formula	space group	system	theory	remark	highest Γ-point phonon frequency [cm-1]	experiment
Li2InCd	Fm-3m	-	SevenNet-l3i5 (machine-learned potential)	without LO-TO splitting	279	-
BN	Fmm2	(010)-plane biaxial strain: -1.2%	LDA	without LO-TO splitting	1488	unstrained BN (hexagonal, AA' stacking, P63/mmc): highest zone-centre phonon 1367 cm⁻¹ (infrared spectroscopy)
RuNiGa2	P4/mmm	-	LDA	without LO-TO splitting	251	-
HfSeTe	-	sheet	PET-OMat-S (machine-learned potential)	without LO-TO splitting	202	-
Fe₃Co₂Mn	Cmmm	-	MACE-MPA-0 (machine-learned potential)	without LO-TO splitting	262	-
FeCoNi₂	F4̄3m	-	EAM (force field)	without LO-TO splitting	276	-
PbSn₃O₈	Cmmm	-	PBE	without LO-TO splitting	678	-
RbKSn₂O₃	R3̄m	-	PBEsol	without LO-TO splitting	679	-
Cs₂PtBr₆	Fm3̄m	constrained to the Cs₂PtCl₆ lattice	PBEsol	without LO-TO splitting	237	-
L10 NiFe	P4/mmm	-1% biaxial strain in the (001) plane	SevenNet-l3i5 (machine-learned potential)	without LO-TO splitting	232	-
ZrTe2	-	sheet, +1.5% biaxial strain in its plane	PBEsol	without LO-TO splitting	208	-
Pb2ZrTiO6	P4/mmm	-	SevenNet-0+D3(BJ) (machine-learned potential)	without LO-TO splitting	736	-